orthorhombic TiSnSb (titanium tin antimonide) (space group Fddd) by DFT (r2SCAN) -> formation energy -0.33 eV per atom
monoclinic Ag2HgSiS3Te (space group Cm) by DFT (r2SCAN) -> formation energy -0.34 eV per atom
rhombohedral Ag3TeSe3F (space group R3m) by SevenNet-0 (machine-learned potential) -> formation energy -0.35 eV per atom
orthorhombic CaNi2O5 (calcium nickel oxide) (space group Cmcm) by DFT-LDA (remark: not the ground state; doubtful: it includes the strain energy of another functional's geometry) -> formation energy -1.33 eV per atom
rhombohedral MgLa2SnO6 (magnesium lanthanum tin oxide) (space group R-3) by DFT (r2SCAN) -> formation energy -3.12 eV per atom
tetragonal SrMg2InSn intermetallic (space group I4mm) by PET-MAD-S 1.6 (machine-learned potential) -> formation energy -0.48 eV per atom
triclinic Ag2SnSi3As6 (space group P1) by SG4 (remark: doubtful: it includes the strain energy of another functional's geometry) -> formation energy 0.06 eV per atom
monoclinic Sr3AlGaAs4 (strontium aluminum gallium arsenide) (space group Cm) by hybrid DFT (HSE06) (remark: doubtful: it includes the strain energy of another functional's geometry) -> formation energy -1.00 eV per atom
Cd2ZnSeSTe (space group Cm) by mBEEF (remark: doubtful: it includes the strain energy of another functional's geometry) -> formation energy -0.59 eV per atom
orthorhombic Pd5Sn2 intermetallic (space group Ibam) by hybrid DFT (HSE06) (remark: doubtful: it includes the strain energy of another functional's geometry) -> formation energy -0.69 eV per atom
monoclinic TaNb3Pt4Si4 (tantalum niobium platinum silicide) (space group Pm) by OFR2 (remark: doubtful: it includes the strain energy of another functional's geometry) -> formation energy -0.78 eV per atom
tetragonal V5B2C (space group I4/mcm) by rMS-RPBEl (remark: doubtful: it includes the strain energy of another functional's geometry) -> formation energy -0.59 eV per atom
monoclinic Nb3MoWAl intermetallic (space group Cm) by hybrid DFT (HSE06) -> formation energy -0.08 eV per atom
hexagonal Nb2Mn3Si (niobium manganese silicide) (space group P63/mmc) by DFT (PBEsol) -> formation energy -0.45 eV per atom
CoPt (space group P-3m1) by BEEF-vdW (remark: doubtful: it includes the strain energy of another functional's geometry) -> formation energy 0.01 eV per atom [experiment: CoPt (P4/mmm): formation enthalpy = -25 kJ/mol, or -0.13 eV/atom (thermochemical compilation)]
Ba4Mg4Ag4AlGa3 (space group R3m) by DFT (r2SCAN) -> formation energy -0.27 eV per atom
monoclinic MgBrAt (space group C2/m), 2D sheet, 1-layer-thick film by rVV10 -> formation energy -1.30 eV per atom
triclinic Li2Sc2TiRu3O12 (space group P1) by DFT (PBEsol) (remark: doubtful) -> formation energy -2.16 eV per atom
orthorhombic SrCaGeS4 (space group Fdd2) by AM05 (remark: doubtful: it includes the strain energy of another functional's geometry) -> formation energy -1.33 eV per atom
tetragonal TaMn2Ge (tantalum manganese germanide) (space group P4/mmm) by hybrid DFT (HSE06) (remark: doubtful: it includes the strain energy of another functional's geometry) -> formation energy 0.50 eV per atom
tetragonal HfZr2Zn3 intermetallic (space group P4/mmm) by PET-OMat-S (machine-learned potential) -> formation energy -0.26 eV per atom
orthorhombic NbPtAu intermetallic (space group Cmcm) by DFT (PBEsol) -> formation energy -0.47 eV per atom
tetragonal BaPt4Si4 (barium platinum silicide) (space group I4/m) by DFT-LDA (remark: doubtful: it includes the strain energy of another functional's geometry) -> formation energy -0.87 eV per atom
monoclinic IrGeSe (space group P21) by rev-vdW-DF2 (remark: doubtful: it includes the strain energy of another functional's geometry) -> formation energy -0.39 eV per atom